Simulation summary

PBEsol run on PtCu3 (Pm-3m), +2.4% uniaxial strain along [001] finished: computed band gap = 0.0 eV [experiment: unstrained PtCu3 (ordered L1_2, Pm-3m): band gap = 0 eV (metallic, no gap)]
HSE06 run on CdZnSSe (R3m) finished: computed band gap = 1.7 eV [experiment: Cd0.5Zn0.5S0.5Se0.5 (wurtzite, P63mc): band gap = 2.43 eV (film, 300 K, optical transmission)]
HSE06@PBE run on alpha-MgH2 (P42/mnm), at 7.5 GPa finished: computed band gap = 4.9 eV
HSE06 run on SnGeSi4 (I-4m2), +4.5% biaxial strain in the (001) plane finished: computed band gap = 0.3 eV
HSE06 run on rocksalt calcium selenide, +2.25% uniaxial strain along [001], other dimensions held finished: computed band gap = 3.1 eV [experiment: unstrained CaSe (NaCl type, Fm-3m): band gap = 3.85 eV (single crystal, 2 K, indirect, X conduction band to Gamma valence band)]
PBEsol run on MoW2 (Immm) finished: computed band gap = 0.0 eV
mBJ run on normal spinel magnesium orthostannate finished: computed band gap = 3.8 eV
r2SCAN run on K (Fm-3m) finished: computed band gap = 0.0 eV [experiment: K (Im-3m): band gap = 0 eV (a metal, no gap)]
GW (G₀W₀@PBE) run on rocksalt calcium sulphide (Fm-3m), -1.5% biaxial strain in the (001) plane finished: computed band gap = 3.9 eV [experiment: unstrained CaS (Fm-3m): band gap = 4.41 eV]
GW (G₀W₀@PBE) run on antifluorite sodium telluride, -0.8% uniaxial strain along [110] finished: computed band gap = 3.5 eV
PBE0@PBE run on c-boron arsenide, -2.4% biaxial strain in the (001) plane finished: computed band gap = 2.1 eV [experiment: unstrained BAs (zincblende, F-43m): band gap = 1.82 eV]
r²SCAN0 run on zincblende beryllium sulphide, +3% uniaxial strain along [111] finished: computed band gap = 5.0 eV [experiment: unstrained BeS (F-43m): band gap = 5.5 eV]
WC run on zinc-blende CdS (F-43m) finished: computed band gap = 1.0 eV [experiment: band gap = 2.42 eV (sphalerite, 298 K)]
HSE06@PBE run on BeZn₂S₂Se (P3m1), +1.5% biaxial strain in the (0001) plane finished: computed band gap = 3.1 eV
optB88-vdW run on TiCoCu₂ (P4mm) finished: computed band gap = 0.0 eV
LDA (VWN) run on InGaPAs (R3m) finished: computed band gap = 0.2 eV
LDA (VWN) run on AlTi (P6₃/mmc) finished: computed band gap = 0.0 eV [experiment: AlTi (P4/mmm): band gap = 0 eV (metallic, no gap)]
GLLB-SC run on antifluorite lithium selenide, -2% uniaxial strain along [111] finished: computed band gap = 5.1 eV
GLLB-SC run on Zn₂STe (R3m), -1.5% uniaxial strain along [0001], other dimensions held finished: computed band gap = 1.0 eV [experiment: unstrained ZnS0.5Te0.5 (alloy): band gap = 2.36 eV]
GFN1-xTB (tight binding) run on zinc-blende BP (F-43m), at 6 GPa finished: computed band gap = 2.0 eV [experiment: BP (adamantine, F-43m) at ambient pressure: band gap = 2.0 eV (300 K)]
GW (G₀W₀@LDA) run on rocksalt strontium telluride (Fm-3m) finished: computed band gap = 2.7 eV [experiment: smallest direct gap = 3.6 eV (optical spectroscopy)]
PBE run on galena (PbS) (Fm-3m) finished: computed band gap = 0.3 eV [experiment: band gap = 0.4 eV (298 K)]
PBEsol run on cubic indium(III) phosphide (F-43m), -2.4% uniaxial strain along [110] finished: computed band gap = 0.5 eV [experiment: unstrained InP (F-43m): band gap = 1.29 eV (298 K)]
PBE0@PBE run on CaMg₂Sb₂ (P-3m1), -0.5% biaxial strain in the (0001) plane finished: computed band gap = 2.1 eV
r2SCAN run on Cs2AgBiBr6 (Fm-3m) finished: computed band gap = 1.7 eV [experiment: band gap = 2.02 eV]
LDA run on cubic YSn₃ finished: computed band gap = 0.0 eV
r2SCAN run on Mg₂Ni₃B (R-3m), on the lattice of Mg2Ni3P finished: computed band gap = 0.0 eV
GLLB-SC run on cubic lithium sulphide finished: computed band gap = 6.0 eV
r²SCAN+D3(BJ)-ATM run on HfTiCN (P3m1), on the lattice of HfMoCN finished: computed band gap = 0.0 eV
HSE06 run on 4H-zinc(II) sulfide finished: computed band gap = 3.5 eV [experiment: band gap = 3.85 eV (4H)]
PBEsol run on TiSiC2 (R3m) finished: computed band gap = 1.2 eV
PBEsol run on calcium magnesium metasilicate (R-3), on the lattice of CaMgC2O6 finished: computed band gap = 5.7 eV